First-principles data

## trigonal PdRu6Sn4 [P3m1], at 3 GPa
AM05+SOC results
magnetic moment: 0.00 μB/atom

## Sc2Mn4SiGeC2 [Amm2]
DFT (LDA) results
magnetic moment: 0.56 μB/atom

## rhombohedral FeNi6 [R-3m]
r2SCAN-L results
magnetic moment: 0.92 μB/atom

## tetragonal CrAl3 [I4/mmm], +2% uniaxial strain along [001]
SOGGA11 results
remark: not the ground state
magnetic moment: 0.46 μB/atom

## Co3FeNi4 [Cm]
DFT-PBEsol results
magnetic moment: 1.24 μB/atom

## tetragonal MnN [I4/mmm], +1% biaxial strain in the (100) plane
DFT-r2SCAN results
magnetic moment: 0.00 μB/atom

## monoclinic Ca5CrSe6 [C2/m]
DFT-r2SCAN results
magnetic moment: 0.33 μB/atom

## trigonal Co3AgAl4 [P3m1]
DFT-r2SCAN results
magnetic moment: 0.59 μB/atom

## tetragonal MgCoPt2B [P4/mmm], on the lattice of MgCoNi2B
vdW-DF results
magnetic moment: 0.00 μB/atom

## MnFe6Ge6 [P6/mmm]
N12 results
magnetic moment: 1.03 μB/atom

## tetragonal MnRh2In [P4/mmm], +2% biaxial strain in the (001) plane
DFT-HSE06 results
magnetic moment: 1.23 μB/atom

## tetragonal Fe2CoGe [P4/mmm]
DFT-PBEsol results
magnetic moment: 1.27 μB/atom
lab value: Fe2CoGe (F-43m): saturation moment per atom = 1.35 μB (polycrystal, 5 K, SQUID magnetometry at 5 T)